{"formula": "NaCaRuGe2", "sg": "C2/m", "xc": "r²SCAN", "magnetization M [μB per atom]": 0.00}
{"formula": "CsAg2AuTe2", "sg": "C2/m", "xc": "G0W0 with spin-orbit coupling", "computed bandgap [eV]": 1.08}
{"formula": "MnFe3In2", "sg": "Cmmm", "xc": "r²SCAN", "mean formation energy of a set of vacancies [eV]": 0.67}
{"formula": "NbMoN2", "sg": "Pmmn", "case": "(111) surface", "xc": "r²SCAN", "WF [eV]": 4.05}
{"formula": "RuSn(110) slab", "sg": "Pm-3m", "xc": "r²SCAN", "DFT-r2SCAN adsorption energy of atomic fluorine [eV]": -0.031}
{"formula": "HfRhGa", "sg": "P-62m", "xc": "r²SCAN", "ΔEf [eV per atom]": -0.87}
{"formula": "PdPt2Bi2", "sg": "R-3m", "xc": "r²SCAN+rVV10", "ΔEf [eV per atom]": -0.23}
{"formula": "NiPtGe2(011) slab", "sg": "P21/m", "xc": "r²SCAN", "remark": "on (011), next to Ge, Ni and Pt", "dissociative chemisorption energy of H2 with fragments on neighbouring sites at the r²SCAN level [eV]": -0.09}
{"formula": "Ba3SrRu2O9", "sg": "C2/c", "case": "(010) surface", "xc": "r²SCAN+rVV10", "ionisation energy [eV]": 2.83}
{"formula": "InAlO3", "sg": "P63/mmc", "xc": "r²SCAN+rVV10", "crystallographic density Dx [g/cm³]": 5.84, "decomposition energy (negative if stable) [meV/atom]": 31, "cohesion energy [eV per atom]": 5.60}
{"formula": "A-type Y2O3", "sg": "P-3m1", "xc": "r²SCAN", "bulk modulus [GPa]": 151, "lab value": "Y2O3 (C-type cubic bixbyite, Ia-3): bulk modulus = 147 GPa (powder, high-pressure XRD)"}
{"formula": "CdZnSn2Sb4", "sg": "I-4", "case": "S_i defect", "xc": "the study of a defect (r²SCAN+rVV10, against HSE06's band edges)", "energy of formation of the defect with the Fermi energy at the gap centre, in the growth limit that favours it [eV]": 2.25, "formation energy of the interstitial with the Fermi level at midgap, referenced to the pure element [eV]": 0.62}
{"formula": "orthorhombic Sr2Ge(001) slab", "sg": "Pnma", "xc": "RPBE", "OH adsorption energy (RPBE) [eV]": -1.48}
{"formula": "Y5Si4(010) slab", "sg": "Pnma", "xc": "r²SCAN", "WF [eV]": 4.48}
{"formula": "WC-type NbN", "sg": "P-6m2", "xc": "r²SCAN", "crystal elongation from the Wulff construction": 1.12, "degree of flatness of the equilibrium particle shape": 1, "weighted surface energy of the Wulff shape [J m⁻²]": 3.03, "nanoparticle formation energy (size 5 nm) [eV per atom]": -1.079, "equilibrium crystal shape (ECS) sphericity Ψ": 0.98}
{"formula": "Gd2MgO4", "sg": "Pnma", "xc": "r²SCAN", "maximum local moment m_max [Bohr magnetons]": 6.85, "μ_0M_s [T]": 0.00, "energy of the lowest non-ferromagnetic order relative to the ferromagnetic state [meV per magnetic atom]": -4}